DFT results

Crystal  Space group  Functional  V/N [Å³/atom]  experiment
Li3O8P2V  C2/m  r²SCAN+U  9.6  -
Ga3In2O12Y3  Ia-3d  r²SCAN  12.5  -
Heusler Co2MnTi  Fm-3m  r²SCAN  12.5  -
Mo3Nb4Ti  Pmmm  r²SCAN  16.8  -
BiCaO6SrY  P21  r²SCAN  14.3  -
AlMgO4Sc  R3m  r²SCAN  10.8  -
BCuNi2  Pnma  r²SCAN  9.4  -
CNTa4  C2/m  r²SCAN  13.6  -
Pd4Cu5Al  P-1  r²SCAN  13.1  -
VB2O4  C2/c  r²SCAN+U  8.0  -
CaGeTe2  P4/mmm  r²SCAN  29.9  -
CaF2  Fm-3m  r²SCAN0  13.3  volume = 13.50 Å³/atom (100 K, diffraction)
CaPdF4  I4/mcm  r²SCAN+rVV10  13.2  -
AgF6Zr  I4/m  HSE06  18.8  -
Al4Fe3Mn  P4/mmm  PBEsol  11.8  -
CaGd2Te4  C2/m  r²SCAN  36.0  -
AgGaSe4Zn2  I-42m  HSE06  24.1  -
CuPd7  Fm-3m  OFR2  14.3  -
FeTi2(PO4)3  R-3c  r²SCAN+U  12.3  -
cubic Na3SbSe4  -  r²SCAN+rVV10  25.6  volume = 26.38 Å³/atom (diffraction)
Sc2Os12P7  P-6  r²SCAN  14.2  -
AgAsO4  C2/c  r²SCAN+rVV10  14.3  -
Mg3O8V2  C2/m  r²SCAN+rVV10  11.8  -
TiNiSi-type AlPdY  -  r²SCAN  19.8  -